[MACE-MPA-0+D3(BJ) (machine-learned potential)] tetragonal YLiO2 in P4/nmm (remark: without LO-TO splitting): top zone-centre optical mode = 705 cm⁻¹
[LDA] cubic CoMn in Pm-3m: DOS within ~0.2 eV of EF = 1.085 states/eV per atom, mean magnitude of the group velocity on the Fermi surface = 2.745 10⁵ m/s, spin polarization near EF = 81.43 %, maximum local spin moment = 2.543 μ_B
[LDA] trigonal Pb3F4Br2 in P-3m1: incompressibility = 47 GPa
[PBEsol+SOC] rhombohedral CoSr2Ge in R3m, -2% [0001] uniaxial strain (remark: doubtful): mean magnitude of the group velocity on the Fermi surface = 2.493 10⁵ m/s
[revTPSS] monoclinic BeAs2 in C2/c, at p = 4 GPa: theoretical E_gap = 0.39 eV
[WC] trigonal MoTa2O6 in P-31m: DOS within ~0.2 eV of EF = 0.465 states/eV per atom, spin polarization near EF = -24.22 %, maximum local spin moment = 1.680 μ_B
[PBEsol] tetragonal MnSrP in P4/nmm, at p = 4.5 GPa: length of lattice vector a = 3.700 Å, c = 8.566 Å, mass per unit volume = 4.915 g/cm³, avg. NN distance rNN = 2.497 Å
[r²SCAN+rVV10] triclinic C10H7F2N3O in P-1, at p = 0.5 GPa (remark: doubtful): directional harmonic mean hole mass ⟨1/mh*⟩⁻¹ = 2.035 m_e
[HSE06+D3(BJ)] trigonal Mo3ReS7Se in P3m1: theoretical E_gap = 0.00 eV
[r²SCAN] rhombohedral ZnRu4Mn3 in R-3m (remark: doubtful): V/N = 13.4 A^3/atom
[r²SCAN+rVV10] TaMo2Se2Te4 in P3m1: mass per unit volume = 7.606 g/cm³, avg. NN distance rNN = 2.682 Å, length of lattice vector a = 3.511 Å, c = 21.30 Å, average distance from the Ta site to its 6 nearest neighbors = 2.610 Å
[rev-vdW-DF2] monoclinic NbOBrI2 in C2/m, ε_biax = +0.5% in the (010) plane: theoretical E_gap = 0.67 eV
[PBEsol] rhombohedral Lu4Sb2BiAs in R3m, ordered R3m structure with 30% unlike-atom pairs: heat of formation = -1.05 eV per atom
[MVS] rhombohedral SnHgSe in R3m: electron effective mass = 0.25 m_e
[r²SCAN] AlPd2Cu in P4/mmm: mass per unit volume = 9.274 g/cm³, avg. NN distance rNN = 2.629 Å, length of lattice vector a = 3.968 Å, c = 3.450 Å, average distance from the Al site to its 12 nearest neighbors = 2.688 Å
[PBEsol] rhombohedral BiCd2AcO6 in R3, ε_biax = -3.6% in the (0001) plane (remark: doubtful): directional harmonic mean hole mass ⟨1/mh*⟩⁻¹ = 2.958 m_e
[N12] tetragonal Y2ZnGeN4 in I-42m: V/N = 14.4 A^3/atom
[HSE06+D3] monoclinic Sn3CdMg2O6 in Cm, sheared by +2.25% between the [100] and [010] axes: avg. NN distance rNN = 2.055 Å, distance from tin to the closest atom in its first coordination shell = 2.086 Å, d_max from Sn to its first coordination shell = 2.200 Å
[HSE06] LN-type zinc tin trioxide, ε_biax = +0.75% in the (11-20) plane: V/N = 11.4 A^3/atom
[HSE06+D3] monoclinic C6H6IP in P2_1/m, -2.4% axial strain along [010] at fixed cross-section: avg. NN distance rNN = 1.247 Å, distance from phosphorus to the closest atom in its first coordination shell = 1.716 Å, d_max from P to its first coordination shell = 1.722 Å
[r²SCAN] tetragonal Fe3RhTa4 in P4/mmm, sheared by +2.25% between the [100] and [001] axes: DOS within ~0.2 eV of EF = 0.788 states/eV per atom, spin polarization near EF = 37.96 %, maximum local spin moment = 1.920 μ_B, E(ε) − E(0) = 1.723 meV atom⁻¹, shear stress σs = 1.576 GPa
[vdW-DF] beta-indium sesquiselenide in R-3m (remark: doubtful: the gap is so narrow that the bands may be crossed or inverted): theoretical Eg (direct) = 0.443 eV; vs lab value: smallest direct gap = 1.16 eV (β, in the basal plane, 300 K, E perpendicular to c, absorption)
[PBEsol] monoclinic sodium manganese(III) oxide in P2/c, +0.75% [001] uniaxial strain: maximum local spin moment = 3.435 μ_B, E(ε) − E(0) = 0.138 meV atom⁻¹, longitudinal stress in uniaxial tension (+) or compression (−) = 0.772 GPa; vs lab value: unstrained NaMnO2 (C2/m): ordered moment = 2.92 μB (for Mn, neutron powder diffraction)
[PBEsol+U] Li3AgI4 in Amm2: directional harmonic mean hole mass ⟨1/mh*⟩⁻¹ = 0.829 m_e